With r2SCAN, we obtain for a neutral Zn interstitial in Mg14ZnGa (space group P-6m2) (48-atom cell) a density of states within about 0.4 eV of the Fermi level of 0.358 states/eV per atom. With r2SCAN, we obtain for Mo3 Ta1 W5 (space group Imm2) a density of states within about 0.4 eV of the Fermi level of 0.421 states/eV per atom and an energy of mixing from W5Mo4 and W5Ta4 in the I4/mmm structure of -40.08 meV/atom. With PBEsol, we obtain for Ag_Pd in Mn3 Nb2 Pd1 (space group P63/mmc) (sublattice concentration 1/6) (remark: doubtful: the average over energy may be far from the value at the Fermi level itself, and can even change the other way) a density of states within about 0.4 eV of the Fermi level of 0.979 states/eV per atom. With vdW-DF-cx, we obtain for Pb substituting for In (10-fold site) in RhIn5 (space group I4/mcm) (1 in 20) (remark: doubtful) a density of states within about 0.4 eV of the Fermi level of 0.400 states/eV per atom. With r²SCAN-L, we obtain for V_Se^0 in S2 Se1 Si1 Y4 (space group P2/m) (32 atoms/cell) a density of states within about 0.4 eV of the Fermi level of 0.357 states/eV per atom. With HSE06, we obtain for a neutral V vacancy in V2W2CN3 (space group Fmm2) (24-atom cell) a density of states within about 0.4 eV of the Fermi level of 0.150 states/eV per atom. With PBEsol, we obtain for Au_Cu (site 2 of 4) in zeta-Cu10Sn3 (space group P63/m) (sublattice concentration 1/20) a density of states within about 0.4 eV of the Fermi level of 0.237 states/eV per atom. Calculations on V_Ca^0 in Ca1 Pt2 Y1 (space group P4/mmm) (32 atoms/cell) with r2SCAN yield a density of states within about 0.4 eV of the Fermi level of 0.377 states/eV per atom. Calculations on In_Rh^0 in B1 In1 Ni1 Rh2 (space group P4/mmm) (30 atoms/cell) with r²SCAN+rVV10 yield a density of states within about 0.4 eV of the Fermi level of 0.408 states/eV per atom. Calculations on ZrNbCN (space group P3m1) with HSE06 yield a density of states within about 0.4 eV of the Fermi level of 0.193 states/eV per atom, a shear modulus (Hill average) of 172.3 GPa, a Young's modulus (Hill average) of 428.7 GPa, an elastic constant C11 of 528.9 GPa, an elastic constant C12 of 166.4 GPa and an elastic constant C13 of 127.8 GPa. With HSE06, we obtain for Ge_Sn in NiAs-type PtSn (12.5% Ge-doped) a density of states within about 0.4 eV of the Fermi level of 0.319 states/eV per atom. Calculations on Co1 Fe5 Pt4 (space group Pmmm) with r²SCAN+rVV10 yield a density of states within about 0.4 eV of the Fermi level of 0.668 states/eV per atom, a spin polarisation near the Fermi level of -64.41 % and a largest spin moment on one atom of 3.322 μB. With BEEF-vdW, we obtain for V_Pd^0 (site 1 of 4) in Pd13 Tl9 (space group P-3m1) (44 atoms/cell) a density of states within about 0.4 eV of the Fermi level of 0.380 states/eV per atom. Calculations on Hf1 Se2 Sn1 Te2 (space group P-3m1) with LDA yield a density of states within about 0.4 eV of the Fermi level of 0.208 states/eV per atom. Calculations on C38-type manganese aluminum germanide with mBEEF yield a density of states within about 0.4 eV of the Fermi level of 0.331 states/eV per atom, a spin polarisation near the Fermi level of 30.89 % and a largest spin moment on one atom of 2.509 μB. In the lab, it shows an ordered moment of 1.4 μB (powder, for Mn, neutron diffraction). With PBEsol, we obtain for V_F^0 in copper(III) fluoride (CuF3) (space group Im-3) (32 atoms/cell) a density of states within about 0.4 eV of the Fermi level of 0.474 states/eV per atom. Calculations on Cu_Pd (next to 8 Pd and 4 Sc) in Hf1 Pd6 Sc1 (space group P4/mmm) (sublattice concentration 1/24) with r2SCAN (remark: doubtful) yield a density of states within about 0.4 eV of the Fermi level of 0.178 states/eV per atom. With PBEsol, we obtain for Ag3 F6 K1 (space group Cmmm) a density of states within about 0.4 eV of the Fermi level of 0.416 states/eV per atom. With LDA, we obtain for V_Sb^0 (site 2 of 3) in Cu11 Sb3 (space group Pm) (28 atoms/cell) a density of states within about 0.4 eV of the Fermi level of 0.310 states/eV per atom. Calculations on B_i^0 in As1 Hf1 Rh1 (space group Pnma) (24 atoms/cell) with PBEsol yield a density of states within about 0.4 eV of the Fermi level of 0.375 states/eV per atom. Calculations on Ni substituting for Cu in BaCuSn (space group P-6m2) (1 in 8) with HSE06 yield a density of states within about 0.4 eV of the Fermi level of 0.604 states/eV per atom. With OFR2, we obtain for V_Ni^0 in Ni2 Si6 Ti1 (space group P-3m1) (36 atoms/cell) a density of states within about 0.4 eV of the Fermi level of 0.386 states/eV per atom. With HSE06, we obtain for As substituting for Al in Co2FeAl (space group Fm-3m) (1 in 8) a density of states within about 0.4 eV of the Fermi level of 0.206 states/eV per atom, a spin polarisation near the Fermi level of 30.33 %, a net spin moment of the cell of 42 μB and a largest spin moment on one atom of 3.193 μB. With HISS, we obtain for Ca substituting for Sr in Sr2Cu4GeAs3 (space group C222) (1 in 6) a density of states within about 0.4 eV of the Fermi level of 0.234 states/eV per atom.